Simulation summary

formula; symmetry; system; method; result
RbKPdTeO₅; Pmmn, #59; -; r2SCAN, with faces that a learned potential relaxed and DFT didn't; nanoparticle formation energy ΔEf at a size of 5 nm, using slab models relaxed only with a machine-learned interatomic potential -1.233 eV atom⁻¹
NbSe₂ (niobium diselenide); P6₃/mmc, #194; (0001) slab; vdW-DF-cx; surface energy γ 0.2 J m⁻²
beta-vanadium(V) oxide; P2₁/m, #11; -; the RPA on parting layers (on PBEsol's orbitals, with r2SCAN+rVV10's spacing and relaxation); exfoliation energy in the random phase approximation 19.8 meV/Å^2
Mg₃HgS₂Cl₄; C2/m, #12; -; a hybrid's calculation of manganese's light (HSE06 ΔSCF on r2SCAN+U's structure, scaled to measurement); photon energy of Mn(II) emission 1.62 eV